Calculated properties

DFT (PBEsol) gives RuPtAgAl intermetallic in F4̄3m a C44 of 93.87 GPa, a Drude ħω_p (rms average over x, y and z) of 4.866 eV, an orientation-averaged ρλ product of 7.925 10⁻¹⁶ Ω m², an isotropic Poisson ratio (VRH) of 0.376, a polycrystalline longitudinal sound velocity of 4.787 km s⁻¹ and a transverse sound velocity v_t of the polycrystalline aggregate of 2.133 km s⁻¹. PET-MAD-S 1.6 (machine-learned potential) predicts that the barium calcium antimonide BaCa₂Sb₂ in P3̄m1 has a C44 of 24.86 GPa, an isotropic Poisson ratio (VRH) of 0.242, a polycrystalline longitudinal sound velocity of 3.783 km s⁻¹, a transverse sound velocity v_t of the polycrystalline aggregate of 2.205 km s⁻¹ and a Debye characteristic temperature from elastic data of 214.7 K. PET-OMAD-S (machine-learned potential) predicts that hcp Mg in P6₃/mmc (at p = 0.5 GPa) has a C44 of 19.04 GPa, an isotropic Poisson ratio (VRH) of 0.269, a polycrystalline longitudinal sound velocity of 5.955 km s⁻¹, a transverse sound velocity v_t of the polycrystalline aggregate of 3.347 km s⁻¹ and a Debye characteristic temperature from elastic data of 395.1 K. When Mg (P63/mmc) at ambient pressure is measured, the Poisson's ratio is 0.291, the longitudinal speed of sound is 5.77 km/s (polycrystal, 295 K), the transverse speed of sound is 3.1 km/s (293 K) and the Debye temperature is 320 K (calorimetric, from Cv measurements). When Mg (hexagonal, P63/mmc) at ambient pressure is measured, the C44 is 16.8 GPa (single crystal). PET-OMAD-S (machine-learned potential) gives akimotoite (MgSiO₃) a C44 of 103.2 GPa, an isotropic Poisson ratio (VRH) of 0.238, a polycrystalline longitudinal sound velocity of 9.815 km s⁻¹, a transverse sound velocity v_t of the polycrystalline aggregate of 5.754 km s⁻¹ and a Debye characteristic temperature from elastic data of 918.2 K. Experiment gives it a C44 of 106 GPa (ilmenite, single crystal), a Poisson's ratio of 0.24 (akimotoite), a longitudinal speed of sound of 10.1 km/s (ilmenite, 298 K, isotropic average from elastic moduli), a transverse speed of sound of 5.84 km/s (Brillouin scattering) and a Debye temperature of 943 K (from elastic constants, from the density and sound velocities measured by Weidner and Ito). MACE-MPA-0 (machine-learned potential) gives TiCoCu2 in P4mm a C44 of 67.71 GPa and an isotropic Poisson ratio (VRH) of 0.386. PET-OMAD-S (machine-learned potential) gives tetragonal TaNi₃ a C44 of 131.6 GPa, an isotropic Poisson ratio (VRH) of 0.295, a polycrystalline longitudinal sound velocity of 5.428 km s⁻¹, a transverse sound velocity v_t of the polycrystalline aggregate of 2.929 km s⁻¹ and a Debye characteristic temperature from elastic data of 426.4 K. PET-OMAD-S (machine-learned potential) predicts that NbSiC₂ in P4̄m2 has a C44 of 59.97 GPa, an isotropic Poisson ratio (VRH) of 0.352, a polycrystalline longitudinal sound velocity of 7.593 km s⁻¹, a transverse sound velocity v_t of the polycrystalline aggregate of 3.627 km s⁻¹ and a Debye characteristic temperature from elastic data of 528.1 K. MACE-MPA-0 (machine-learned potential) gives ordered Hf₀.₂₅Zr₀.₂₅Ti₀.₅N in P4/mmm a C44 of 104.0 GPa, an isotropic Poisson ratio (VRH) of 0.285, a polycrystalline longitudinal sound velocity of 7.361 km s⁻¹, a transverse sound velocity v_t of the polycrystalline aggregate of 4.037 km s⁻¹ and a Debye characteristic temperature from elastic data of 603.5 K. PET-OMAD-S (machine-learned potential) gives smithsonite (ZnCO₃) in R3̄c a C44 of 43.00 GPa, an isotropic Poisson ratio (VRH) of 0.301, a polycrystalline longitudinal sound velocity of 6.765 km s⁻¹, a transverse sound velocity v_t of the polycrystalline aggregate of 3.607 km s⁻¹ and a Debye characteristic temperature from elastic data of 569.9 K. MACE-MPA-0 (machine-learned potential) predicts that the zirconium niobium carbide ZrNbC₂ in P3̄m1 has a C44 of 85.79 GPa, an isotropic Poisson ratio (VRH) of 0.314, a polycrystalline longitudinal sound velocity of 7.450 km s⁻¹, a transverse sound velocity v_t of the polycrystalline aggregate of 3.877 km s⁻¹ and a Debye characteristic temperature from elastic data of 552.0 K. SevenNet-l3i5 (machine-learned potential) gives Ti₂RuMo intermetallic in P4/mmm a C44 of 40.22 GPa, an isotropic Poisson ratio (VRH) of 0.380, a polycrystalline longitudinal sound velocity of 5.633 km s⁻¹, a transverse sound velocity v_t of the polycrystalline aggregate of 2.475 km s⁻¹ and a Debye characteristic temperature from elastic data of 336.2 K. DFT (PBEsol) gives AlB₂N₂P in P3m1 a C44 of 83.80 GPa, an isotropic Poisson ratio (VRH) of 0.282, a polycrystalline longitudinal sound velocity of 10.40 km s⁻¹, a transverse sound velocity v_t of the polycrystalline aggregate of 5.728 km s⁻¹ and a Debye characteristic temperature from elastic data of 897.1 K. PET-OMAD-S (machine-learned potential) predicts that In₃As₂Sb in I4̄m2 has a C44 of 29.39 GPa, an isotropic Poisson ratio (VRH) of 0.302, a hardness (Vickers, empirical estimate) of 3.294 GPa, a polycrystalline longitudinal sound velocity of 3.700 km s⁻¹, a transverse sound velocity v_t of the polycrystalline aggregate of 1.969 km s⁻¹ and a Debye characteristic temperature from elastic data of 210.1 K. Stillinger-Weber (force field) predicts that ordered Cd₀.₅Hg₀.₅S₀.₅Se₀.₅ in P3m1 has a C44 of 25.11 GPa, an isotropic Poisson ratio (VRH) of 0.297, a polycrystalline longitudinal sound velocity of 3.801 km s⁻¹, a transverse sound velocity v_t of the polycrystalline aggregate of 2.042 km s⁻¹ and a Debye characteristic temperature from elastic data of 228.1 K. PET-OMAD-S (machine-learned potential) gives ordered Mg₀.₅Cd₀.₅Se in R3̄m a C44 of 35.13 GPa, an isotropic Poisson ratio (VRH) of 0.282, a polycrystalline longitudinal sound velocity of 4.392 km s⁻¹, a transverse sound velocity v_t of the polycrystalline aggregate of 2.420 km s⁻¹ and a Debye characteristic temperature from elastic data of 289.4 K. PET-OMAD-S (machine-learned potential) gives InAl₂As₂Sb in I4̄m2 a C44 of 37.86 GPa, an isotropic Poisson ratio (VRH) of 0.282, a hardness (Vickers, empirical estimate) of 4.367 GPa, a polycrystalline longitudinal sound velocity of 4.559 km s⁻¹, a transverse sound velocity v_t of the polycrystalline aggregate of 2.514 km s⁻¹ and a Debye characteristic temperature from elastic data of 279.3 K.